Computed values

crystal & symmetry & case & theory & remark & result & measured \\
\hline
ordered YIn$_{0.5}$Ga$_{0.5}$CO & P3m1, no. 156 & periodic 1/1 multilayer & SCAN & doubtful: it includes the strain energy of another functional's geometry & E$_f$ -1.44 eV atom⁻¹ & - \\
Au$_2$Ga & Pnma, no. 62 & - & DFT-PBEsol & - & cell volume per atom 16.8 Å³ per atom & Au2Ga (Cmc21): volume 16.81 Å³/atom (diffraction) \\
SnSeS & Pc & 2 + 2 superlattice & hybrid DFT (HSE06) & - & cell volume per atom 31.7 Å³ per atom & - \\
TiTaRe$_4$ & F$\bar{4}$3m, no. 216 & - & DFT (r2SCAN) & - & E$_f$ -0.18 eV atom⁻¹ & - \\
MoNi$_3$Cu$_2$Pd$_2$ & Pmm2, no. 25 & periodic 1/1 multilayer & hybrid DFT (HSE06) & doubtful: it includes the strain energy of another functional's geometry & E$_f$ 0.20 eV atom⁻¹ & - \\
LaAg$_2$Pb$_2$ & I4/mmm, no. 139 & - & PBEsol+D3(BJ) & - & near-Fermi-level density of states (DOS, window half-width ≈ 0.4 eV) 0.371 states/eV per atom & - \\
ordered Cd$_{0.5}$Hg$_{0.5}$S & P4/nmm, no. 129 & periodic 4/4 multilayer & CHGNet 0.3.0 (machine-learned potential) & doubtful: it relaxed to a cell whose proportions differ from the given one's by over 8% & cell volume per atom 22.3 Å³ per atom & - \\
Ca$_4$AgAuN$_2$ & C2/m, no. 12 & periodic 2/2 multilayer & PET-OMAD-S (machine-learned potential) & - & compression modulus 57 GPa & - \\
Rh$_2$BiSbS$_2$ & P2$_1$, no. 4 & periodic 2/2 multilayer & MACE-MPA-0 (machine-learned potential) & - & E$_f$ -0.49 eV atom⁻¹ & - \\
Hf$_2$CuPd & P2$_1$/m, no. 11 & periodic 4/4 multilayer & hybrid DFT (HSE06) & - & computed VBM–CBM gap 0.00 eV & - \\
ordered Sn$_{0.5}$Ge$_{0.5}$O$_2$ & Pmma, no. 51 & periodic 2/2 multilayer & DFT-PBEsol & - & orientationally averaged electronic relative permittivity ε$_r$,∞ 4.197; isotropically averaged refractive index n(λ → ∞) 2.049 & - \\
InSb & P4/nmm, no. 129 & - & hybrid DFT (HSE06) & - & computed VBM–CBM gap 0.00 eV & InSb (sphalerite, F-43m): band gap 0.17 eV (300 K, direct) \\